{"formula": "CuAu-type InGaP2", "xc": "revTPSS", "average volume per atom [Å³ per atom]": 23}
{"formula": "Ti4Nb4Si5Ge3", "sg": "Pm, monoclinic", "case": "[100] axis strained uniaxially by -0.75%", "xc": "PET-OMat-S (machine-learned potential)", "average volume per atom [Å³ per atom]": 16}
{"formula": "BaGe", "sg": "Cmcm, orthorhombic", "xc": "PET-OMat-S (machine-learned potential)", "average volume per atom [Å³ per atom]": 34, "experiment": "volume 32.45 Å³/atom (diffraction)"}
{"formula": "ilmenite-type MgSnO3", "xc": "rigid-ion Morse (force field)", "average volume per atom [Å³ per atom]": 11}